Calculated properties

NaRuF6 [R-3], ε_biax = +1% in the (0001) plane by PBEsol (remark: doubtful: it relaxed to a cell whose proportions differ from the given one's by over 8%; without LO-TO splitting) => highest phonon wavenumber at q = 0 (without LO–TO splitting) 652 cm^-1
CsI2 [C2/m], +2% biaxial strain in the (100) plane, other dimensions held by PBEsol (remark: without LO-TO splitting) => highest phonon wavenumber at q = 0 (without LO–TO splitting) 156 cm^-1
wurtzite ZnO, [11-20] axis strained uniaxially by +2% by r2SCAN (remark: without LO-TO splitting) => highest phonon wavenumber at q = 0 (without LO–TO splitting) 538 cm^-1 [experiment: ZnO (P63mc): highest zone-centre phonon = 552 cm⁻¹ (the silent B1 mode, at 10 K, by inelastic neutron scattering, on a single crystal)]
SrRh4P3 [P4/mmm] by PBEsol (remark: without LO-TO splitting) => highest phonon wavenumber at q = 0 (without LO–TO splitting) 404 cm^-1
Mg2Hg2STe3 [Pmm2] by PBEsol (remark: without LO-TO splitting) => highest phonon wavenumber at q = 0 (without LO–TO splitting) 339 cm^-1
GaAl4N2As3 [I-4m2] by PET-OMAD-S (machine-learned potential) (remark: without LO-TO splitting) => highest phonon wavenumber at q = 0 (without LO–TO splitting) 522 cm^-1
Mg4Pt3AuGa2 [C2], ε_biax = +3% in the (001) plane by r2SCAN (remark: without LO-TO splitting) => highest phonon wavenumber at q = 0 (without LO–TO splitting) 278 cm^-1
Ti3AlC [Pm-3m] by PBEsol (remark: without LO-TO splitting) => highest phonon wavenumber at q = 0 (without LO–TO splitting) 710 cm^-1
InAl3As4 [Pmm2] by r2SCAN+D3(BJ)-ATM (remark: without LO-TO splitting) => highest phonon wavenumber at q = 0 (without LO–TO splitting) 382 cm^-1
La2AlSi2 [Immm] by PBEsol (remark: without LO-TO splitting) => highest phonon wavenumber at q = 0 (without LO–TO splitting) 316 cm^-1
Ba2InPO6 [Fm-3m], +0.75% biaxial strain in the (001) plane by HSE06 (remark: without LO-TO splitting) => highest phonon wavenumber at q = 0 (without LO–TO splitting) 761 cm^-1
RuRh2Pt [I-4m2] by PBEsol (remark: without LO-TO splitting) => highest phonon wavenumber at q = 0 (without LO–TO splitting) 222 cm^-1
Ta2VSi2 [P4/mbm] by PBEsol (remark: without LO-TO splitting) => highest phonon wavenumber at q = 0 (without LO–TO splitting) 501 cm^-1
rock salt BaO [Fm-3m], ε_biax = -1% in the (001) plane by PET-OMat-S (machine-learned potential) (remark: without LO-TO splitting) => highest phonon wavenumber at q = 0 (without LO–TO splitting) 120 cm^-1 [experiment: unstrained BaO (Fm-3m): highest zone-centre phonon = 146 cm⁻¹ (infrared TO mode)]
YInO3 [Pna2_1], in the unit cell of BiInO3 by PBEsol (remark: without LO-TO splitting) => highest phonon wavenumber at q = 0 (without LO–TO splitting) 507 cm^-1 [experiment: unstrained YInO3 (P63cm): highest zone-centre phonon = 611 cm⁻¹ (powder, 295 K, Raman)]
WRu2Ni [P4/mmm] by r2SCAN (remark: without LO-TO splitting) => highest phonon wavenumber at q = 0 (without LO–TO splitting) 235 cm^-1
WPt5 [P-62m], [1-100] axis strained uniaxially by +2% by SevenNet-0 (machine-learned potential) (remark: without LO-TO splitting) => highest phonon wavenumber at q = 0 (without LO–TO splitting) 126 cm^-1
HgPbS2 [P-4m2] by PBEsol (remark: without LO-TO splitting) => highest phonon wavenumber at q = 0 (without LO–TO splitting) 251 cm^-1
Ga2AlN2Sb [P3m1] by HSE06 (remark: without LO-TO splitting) => highest phonon wavenumber at q = 0 (without LO–TO splitting) 696 cm^-1
SrSbNO2 [Ima2] by r2SCAN (remark: without LO-TO splitting) => highest phonon wavenumber at q = 0 (without LO–TO splitting) 886 cm^-1
CdHg4Se4Te [I-4m2] by Stillinger-Weber (force field) (remark: without LO-TO splitting) => highest phonon wavenumber at q = 0 (without LO–TO splitting) 240 cm^-1
Sn2CGe [Fmm2] by PBEsol (remark: without LO-TO splitting) => highest phonon wavenumber at q = 0 (without LO–TO splitting) 681 cm^-1
InGa2Al2P5 [I-4m2] by HSE06 (remark: without LO-TO splitting) => highest phonon wavenumber at q = 0 (without LO–TO splitting) 459 cm^-1
LaClBrI [R3m] by LDA (remark: without LO-TO splitting) => highest phonon wavenumber at q = 0 (without LO–TO splitting) 290 cm^-1